First-principles data

α2-trititanium aluminide, neutral H in an interstitial position, Al-rich case, periodic cell with 24 atoms by PET-OMat-S (machine-learned potential) => formation energy -0.69 eV
caesium calcium chloride [Cmmm, orthorhombic], Lu on the Ca site, -1.5% biaxial strain in the (110) plane (indexed on the ordered cell), 1 in 6 by GGA-PBE => lattice constant a 7.613 Å, lattice constant b 7.778 Å, lattice constant c 5.383 Å, mean distance from the doped site to its 6 nearest neighbours 2.632 Å, change in volume per atom -0.513 %
C3GeSi4 [Pmm2, orthorhombic] by GGA-PBEsol => density of states within about 0.4 eV of the Fermi level 0.115 states/eV per atom
InTi [Imma, orthorhombic] by GGA-PBEsol => formation energy -0.15 eV per atom
CoNa5O2S [P4/mmm, tetragonal], neutral B in an interstitial position, pure-element reservoirs, 36-atom supercell by GGA-PBE => formation energy 2.10 eV
Zn2Sn2P3As [C2], S substituting for P (site 2 of 2), under -1% of biaxial strain in the (010) plane ({100} on the underlying tetragonal axes), 8.33% S by GGA-PBEsol => calculated widest gap near the Fermi level 0.408 eV, calculated gap between filled and empty levels 0.000 eV
trigonal strontium digermanide, La on the Sr site, 1 out of 9 by r²SCAN (remark: doubtful: it includes the strain energy of another functional's geometry) => substitution energy -0.11 eV
ordered CsNaTe0.5S0.5 [P4mm, tetragonal], neutral missing Cs atom (14-fold site), 24 atoms per supercell by GGA-PBE => mean outward shift of the defect site's first shell of neighbours -0.046 Å, largest shift of a host atom 0.256 Å
CoRu3 [C2/m, monoclinic] by MACE-MPA-0 (machine-learned potential) => volume 13.1 Å³ per atom
barium metagermanate [P6_3/mmc, hexagonal] by GGA-PBEsol => electron effective mass 0.35 electron masses
BaSrScNbO6 [P4/nmm] by LDA (remark: doubtful: it includes the strain energy of another functional's geometry) => formation energy -3.41 eV per atom
GaInN3Sc [P3m1, trigonal], Zn on the Ga site, 1 out of 4 by r²SCAN => calculated widest gap near the Fermi level 1.383 eV, calculated gap between filled and empty levels 0.000 eV
CuPt-ordered Ga0.5Al0.5As [R3m, rhombohedral], neutral native As interstitial, 28 atoms per supercell by GGA-PBEsol (remark: doubtful: the moment doesn't fit the electron count, so bands are partly filled on this k-mesh) => net spin moment of the cell 0.853 μB, largest spin moment on one atom 0.102 μB
ordered Zr0.25Hf0.25Ti0.5O2 [Pm, monoclinic] by HSE => calculated band gap 5.07 eV
AlN4Sc2Y(010) surface [Cm, monoclinic], 4.7 Å thin film by GGA-PBEsol => work function 3.58 eV
Pt2Si3 [P6_3/mmc, hexagonal] by r²SCAN => density of states within about 0.2 eV of the Fermi level 0.251 states/eV per atom
Al2GaS2Te2 [Pm, monoclinic] by PET-OMat-S (machine-learned potential) => elastic Debye temperature 208.8 K
Mo3TaTi2(010) surface [Cmmm, orthorhombic], 4.6 Å thin film by WC => work function 4.32 eV
Cs2PbSnI5Cl [Pmmm] by PET-OMat-S (machine-learned potential) => formation energy -1.17 eV per atom
Ge2N2O(010) surface [Cmc2_1, orthorhombic], 5.8 Å thin film by HSE06@PBE => electron affinity 4.65 eV
germanium monoarsenide(100) surface [I4mm, tetragonal], 5.6 Å thin film by GGA-PBE => density of states within about 0.2 eV of the Fermi level 0.537 states/eV per atom
Ca2SnO4 [Pbam] by GGA-PBEsol => formation energy -2.57 eV per atom
iron monosulfide [P4/nmm, tetragonal], nanosheet, 3L by r2SCAN+rVV10 (remark: doubtful) => density of states within about 0.2 eV of the Fermi level 0.444 states/eV per atom
As2Fe2Rb [I4/mmm, tetragonal] by GGA-PBEsol => lattice constant a 3.693 Å, lattice constant c 14.52 Å; vs observed: a = 3.872, c = 14.46 Å (tetragonal ThCr2Si2 type, single crystal, 300 K, four-circle X-ray diffraction)
Hf2Se6Zr, nanosheet by HSE06@PBE => electron affinity 4.64 eV
L10 AuCu(110) surface, 8.0 Å thin film by RPBE (remark: doubtful: it includes the strain energy of another functional's geometry) => surface energy 1.15 J/m²
CuAuSn, (001) film, about 13 Å thick, with Sb for the outermost Sn by GGA-PBEsol => mean distance to the nearest neighbour 2.701 Å, height between the outermost atoms 10.64 Å, distance from a replaced site to the nearest atom of the rest of the film 2.910 Å
ordered La2Hf0.5Zr1.5O7 [R-3m, rhombohedral] by GGA-PBE => longitudinal speed of sound in a polycrystal 6.494 km/s, transverse speed of sound in a polycrystal 3.625 km/s, elastic Debye temperature 492.5 K
AlBAs2 [P-4m2] by GGA-PBE => shear modulus (Hill average) 61.26 GPa, Young's modulus (Hill average) 149.4 GPa, highest zone-centre vibration of the computed cell 591.6 cm⁻¹, Poisson's ratio (Hill average) 0.220, longitudinal speed of sound in a polycrystal 6.371 km/s, transverse speed of sound in a polycrystal 3.818 km/s
Ge2Si3 [Cm] by LDA => calculated widest gap near the Fermi level 0.344 eV, calculated gap between filled and empty levels 0.344 eV
SbBN2 [P-3m1], neutral Sb vacancy, 32-atom cell by SCAN (remark: doubtful) => net spin moment of the cell 3 μB
indium monoantimonide by GGA-PBE => volume 36.5 Å³ per atom; vs observed: volume 33.98 Å³/atom (diffraction)